Crystal	Space group	System	Method	Remark	Result	measured
Ni2 P4 Sr1	Fddd	-	PBE	-	calculated gap between filled and empty bands at the mesh's k-points, which can be wider than the band gap (0 if under 0.1 eV) 0.00 eV	-
Mo2 S2 Se1 Te1	P3m1	ε_biax = -2% in the (0001) plane	LDA	-	volume 18.6 Å³/atom	-
γ-CuBr	-	ε_biax = +1% in the (111) plane	PBE	doubtful	mean in-plane stress, positive in tension 0.683 GPa	-
Co2 Fe3 Mn3	P-4m2	-	PET-OMat-S (machine-learned potential)	-	energy of formation 0.03 eV/atom	-
C1 Ge3 O8	Cmmm	-	revPBE+D3(BJ)	-	hole mass (harmonic mean over directions) 1.549 m_e	-
delafossite CuCrO2	-	-	PBE	-	energy of formation -1.42 eV/atom	formation enthalpy -670.8 kJ/mol (delafossite 3R, powder, 298 K, third-law analysis of literature emf data with measured heat capacity)
Mo2 Nb2 Se5 Te3	Pm	-	r2SCAN+D3(BJ)	-	lattice constant a 6.008 Å; lattice constant b 3.467 Å; lattice constant c 13.35 Å; density 6.900 g/cm³; mean distance to the nearest neighbour 2.608 Å; β of the conventional cell 90.22 °	-
InGa2As3	I-4m2	+2.4% biaxial strain in the (001) plane	PBE+D3(BJ)	-	lowest optical phonon at the zone centre (negative if imaginary) 57.02 cm⁻¹	-
ReO3-type WO3	-	(111)-plane biaxial strain: +1.6%, cell clamped out of plane	PBE	-	energy relative to the unstrained cell 10.59 meV/atom; mean in-plane stress, positive in tension 7.737 GPa	-
Cd1 Co2 O3	C2/m	ε_biax = +1% in the (001) plane	PBE	-	longest distance from Cd to its first shell of neighbours 2.385 Å; strain normal to the (001) plane -1.161 %	-
Sn2SSe	R-3m	-1% biaxial strain in the (11-20) plane	LAK	-	energy relative to the unstrained cell 1.604 meV/atom; mean in-plane stress, positive in tension -0.941 GPa	-
LaIn3	Pm-3m	-	vdW-DF-cx	without LO-TO splitting	top optical phonon 138 cm-1	-